Calculated properties

Task: estimate the PET-OMat-S (machine-learned potential) result for D019 Co<sub>3</sub>W [P6<sub>3</sub>/mmc, hexagonal].
Answer: formation enthalpy -0.1 eV atom⁻¹

Task: estimate the PBE result for tetragonal Ru<sub>10</sub>CrNb<sub>5</sub>B<sub>4</sub> [P4/m, tetragonal].
Answer: largest local magnetic moment (spin contribution) 1.630 μ_B

Q: What does PET-OMAD-S (machine-learned potential) give for AgCuSe [P4/nmm] (+1% uniaxial strain along [110])?
A: The elastic strain energy is 0.143 meV per atom and the applied uniaxial stress (σ > 0 for tension) is 0.260 GPa.

Task: estimate the PBE result for cubic Ir<sub>3</sub>Fe [Pm-3m, cubic] (remark: not the ground state).
Answer: total magnetic moment per atom 0.8 μ_B/atom

Q: What does PBEsol give for monoclinic CoZnPt<sub>2</sub>O<sub>4</sub> [P2/m, monoclinic] (biaxially strained by -2% in the (100) plane)?
A: The computed VBM–CBM gap is 0.0 eV.

Q: What does MS2 give for InGaPSb [P3m1]?
A: The density of states within about 0.2 eV of the Fermi energy is 0.130 states/eV per atom.

Q: What does r2SCAN+D3(BJ)-ATM+SOC give for ilmenite-type magnesium metastannate [R-3, rhombohedral] (under an applied pressure of 5 GPa)?
A: The enthalpy difference with respect to the R32 structure is -11.74 meV per atom.

In experiments on NbN (P-6m2), the volume is 10.44 Å³/atom (diffraction).
Task: estimate the PET-OMat-S (machine-learned potential) result for WC-type niobium(III) nitride [P-6m2, hexagonal].
Answer: volume per atom 11 A^3/atom

Task: estimate the PBEsol result for cubic AlCu<sub>2</sub>Ru [Fm-3m, cubic].
Answer: lowest q = 0 optical phonon frequency ν<sub>opt</sub> (minus sign if imaginary) 185.3 cm⁻¹

Q: What does PBE+D3(BJ) give for Mo3WS8 [Imm2] (+1.5% uniaxial strain along [001], other dimensions held)?
A: The harmonic mean of the directional hole effective masses is 0.674 m₀, the elastic strain energy is 2.591 meV per atom and the applied uniaxial stress (σ > 0 for tension) is 3.381 GPa.

Task: estimate the MACE-MPA-0 (machine-learned potential) result for tetragonal MoWO<sub>6</sub> [P4mm, tetragonal] (biaxially strained by -1% in the (001) plane).
Answer: volume per atom 14 A^3/atom

Task: estimate the LDA result for hexagonal ReSrH<sub>9</sub> [P6<sub>3</sub>/mmc, hexagonal].
Answer: formation enthalpy -0.5 eV atom⁻¹